Computed values

According to DFT-LDA, TaRu2Al [P4/mmm] has a volume per atom of 14 Å^3/atom.
According to PBE+D3(BJ)-ATM, MgZnAsF [P3m1] (at 2 GPa) has a volume per atom of 20 Å^3/atom.
At the optB88-vdW level, WMoS2Se2 [P-6m2] shows a volume per atom of 20 Å^3/atom.
At the DFT-LDA level, CoNi3GeSi3 [Pm] shows a volume per atom of 12 Å^3/atom.
At the DFT-LDA level, K5AuPSb [P63mc] shows a volume per atom of 33 Å^3/atom.
According to GGA-PBEsol, In3GaAl2As6 [P3m1] has a volume per atom of 25 Å^3/atom.
At the GFN1-xTB (tight binding) level, ordered Sn0.25Ge0.625Si0.125 [I-42m] (-1% biaxial strain in the (001) plane) shows a volume per atom of 25 Å^3/atom.
At the GGA-PBE level, GaAl2SbAs2 [I-4m2] (at 4 GPa) shows a volume per atom of 24 Å^3/atom.
According to SevenNet-l3i5 (machine-learned potential), KBe2BO3Cl2 [R32] has a volume per atom of 17 Å^3/atom.
At the rigid-ion Morse (force field) level, ordered Mg0.875Zn0.125O [P2/m] shows a volume per atom of 9 Å^3/atom.
According to r2SCAN+rVV10, ordered Ge0.125Si0.875C [P3m1] (+2% uniaxial strain along [0001]) has a volume per atom of 11 Å^3/atom.
According to DFT-LDA, Heusler Ru2TiSn [Fm-3m] has a volume per atom of 15 Å^3/atom.
According to GGA-PBE, Al5NP2As2 [R3m] has a volume per atom of 20 Å^3/atom.
According to PET-MAD-S 1.6 (machine-learned potential), lithium nitrate (LiNO3) [R-3c] (+1% uniaxial strain along [11-20]) has a volume per atom of 10 Å^3/atom.
At the PET-MAD-S 1.6+D3(BJ) (machine-learned potential) level, YInGa4N6 [Cm] (+2.4% biaxial strain in the (010) plane) shows a volume per atom of 13 Å^3/atom.
According to PET-OMAD-S (machine-learned potential), ordered CdSe0.5Te0.5 [P3m1] has a volume per atom of 31 Å^3/atom.
At the GGA-PBEsol level, cubic argentous oxide [Pn-3m] shows a volume per atom of 17 Å^3/atom. Experimentally, it has a volume of 17.98 Å³/atom (diffraction).
At the CHGNet 0.3.0 (machine-learned potential) level, K2BaSi4 [Ima2] (+0.75% biaxial strain in the (001) plane) (remark: doubtful: it relaxed to a cell whose proportions differ from the given one's by over 8%) shows a volume per atom of 31 Å^3/atom.
According to PET-OMAD-S (machine-learned potential), CuInTe2 [C2/m] has a volume per atom of 24 Å^3/atom. As measured, CuInTe2 (I-42d) has a volume of 29.33 Å³/atom (diffraction).
According to GGA-PBEsol, AlIn5As6 [Cm] (+1% uniaxial strain along [010]) has a volume per atom of 27 Å^3/atom.
According to GGA-PBEsol, niobia (Nb2O5) [I4/mmm] has a volume per atom of 19 Å^3/atom. As measured, Nb2O5 (C2/c) has a volume of 11.91 Å³/atom (diffraction).
According to r2SCAN meta-GGA, NbSiC2 [P63mc] has a volume per atom of 12 Å^3/atom.
According to MEAM (force field), Mn3Co4Ni [Amm2] has a volume per atom of 11 Å^3/atom.
At the MACE-MPA-0 (machine-learned potential) level, Mg4VN4 [P-43m] (+1.2% biaxial strain in the (001) plane) shows a volume per atom of 13 Å^3/atom.
According to GGA-PBEsol, CsRbSnI6 [F-43m] (+0.75% uniaxial strain along [111]) has a volume per atom of 43 Å^3/atom.
According to PBE+D3(BJ), TiMoSe3Te [P3m1] has a volume per atom of 21 Å^3/atom.
According to MACE-MPA-0 (machine-learned potential), IrCoAl2 [P4/mmm] (-2% uniaxial strain along [110]) has a volume per atom of 13 Å^3/atom.
At the MACE-MPA-0 (machine-learned potential) level, Cs2HgS2 [Pbam] (+1.2% biaxial strain in the (010) plane) shows a volume per atom of 40 Å^3/atom.
At the PW91 level, Ca3SbN [Pm-3m] shows a volume per atom of 23 Å^3/atom. As measured, Ca3SbN (Pm-3m) has a volume of 22.87 Å³/atom (diffraction).
At the GFN1-xTB (tight binding) level, ordered Sn0.25Si0.25Ge0.5 [P3m1] (+3% uniaxial strain along [1-100]) shows a volume per atom of 26 Å^3/atom.
At the PBE+D3(BJ) level, beta-antimony tritelluride shows a volume per atom of 31 Å^3/atom. In the lab, Sb2Te3 (R-3m) shows a volume of 31.24 Å³/atom (diffraction).
At the GGA-PBEsol level, CSi2 [P3m1] shows a volume per atom of 13 Å^3/atom.